Calculated properties

SCAN run on Cs2PdS2 (space group Immm) finished: calculated bandgap = 1.34 eV
DD-PBE0 run on B3 BeSe finished: calculated bandgap = 3.64 eV; vs measured: band gap = 4.2 eV
DFT-HSE06 run on CsRbBr2 (space group P4/mmm) finished: calculated bandgap = 5.43 eV
optPBE-vdW run on MgHfIrZn (space group F-43m), on the lattice of MgTiIrZn finished: calculated bandgap = 0.00 eV
HSEsol+SOC run on Pb₃Si₂ (space group R3̄m), using the Sn₃Si₂ cell parameters finished: calculated bandgap = 0.00 eV
DFT (LDA) run on Nb₂MoSi₆ (space group C222) finished: calculated bandgap = 0.00 eV
DFT-r2SCAN run on ordered GaP₀.₅Sb₀.₅ (space group Pmc2₁) finished: calculated bandgap = 0.52 eV
DFT-HSE06 run on Ga₃PAs₂ (space group P3m1), +0.5% [0001] uniaxial strain finished: calculated bandgap = 1.69 eV
DFT-r2SCAN run on InGa2P3 (space group I-4m2) finished: calculated bandgap = 1.61 eV
vdW-DF-cx run on ordered K₂Te₀.₅Se₀.₅ (space group P4/mmm) finished: calculated bandgap = 2.15 eV
evGW0@r2SCAN run on Cs₂MoF₅ (space group P4/mmm) (remark: not the ground state) finished: calculated bandgap = 5.00 eV
DFT-HSE06 run on Na4AuIBrCl (space group P2/m), +0.8% uniaxial strain along [001] finished: calculated bandgap = 2.85 eV
DFT-r2SCAN run on CsMgAs (space group C2/m) finished: calculated bandgap = 1.05 eV
WC run on TiSi5Mo2Ru4 (space group I4/mmm) finished: calculated bandgap = 0.00 eV
HSE03+SOC run on MgTaIr₂ (space group Pmmm) finished: calculated bandgap = 0.00 eV
DFT (LDA) run on GaAl₂Sb₃ (space group C222) finished: calculated bandgap = 0.68 eV
r2SCAN+D4 run on ordered MgS₀.₂Se₀.₈ (space group Immm) finished: calculated bandgap = 2.50 eV
DFT-HSE06 run on TiRuW2N4 (space group Pmm2), on the lattice of TiNbW2N4 finished: calculated bandgap = 0.00 eV
DFT-HSE06 run on MgHg₂Sn₂Se₅ (space group R3m) finished: calculated bandgap = 0.00 eV
DFT (LDA) run on CoPd3 (space group P4/mmm), +2% biaxial strain in the (001) plane finished: calculated bandgap = 0.00 eV
HISS run on Hf₃SSeTe₄ (space group P3m1) finished: calculated bandgap = 0.00 eV
DFT-r2SCAN run on monoclinic wolframite ScNbO₄, +3% equibiaxial strain in (001) finished: calculated bandgap = 3.93 eV; vs measured: unstrained ScNbO4 (monoclinic wolframite-type, P2/c): band gap = 4.8 eV (powder, UV-vis diffuse reflectance)
DFT (LDA) run on TiMoRu₃Ni₃ (space group P4mm) finished: calculated bandgap = 0.00 eV
rVV10 run on Mo2SSeTe2 (space group R3m), +2.4% biaxial strain in the (0001) plane, other dimensions held (remark: doubtful: the gap is so narrow that the bands may be crossed or inverted) finished: calculated bandgap = 0.11 eV
LMBJ run on GaTaO₄ (space group C2/m) finished: calculated bandgap = 5.70 eV; vs measured: GaTaO4 (P2/c): band gap = 4.61 eV (powder, diffuse reflectance)
HSEsol run on KRhSe₂ (space group P3̄m1) finished: calculated bandgap = 1.77 eV
DD-RSH-CAM run on rhombohedral BN, +2% [112̄0] uniaxial strain finished: calculated bandgap = 6.32 eV; vs measured: unstrained BN (3-layer polytype, R3m): optical gap = 5.95 eV (8 K, micro-photoluminescence)
DFT-PBEsol run on TiNbCu₄ (space group Immm) (remark: doubtful: it relaxed to a cell whose proportions differ from the given one's by over 8%) finished: calculated bandgap = 0.00 eV
r2SCAN+SOC run on kotulskite (PdTe) (space group P6₃/mmc) finished: calculated bandgap = 0.00 eV; vs measured: band gap = 0 eV (NiAs type, a metal, no gap)
M08-HX run on GaAl₂SbP₂ (space group Cm) finished: calculated bandgap = 3.32 eV
DFT-HSE06 run on Na₂MgHgF₆ (space group R3) finished: calculated bandgap = 5.02 eV
vdW-DF-cx run on CdS (space group Cmc2₁) finished: calculated bandgap = 1.30 eV; vs measured: CdS (P63mc): band gap = 2.4 eV (bulk)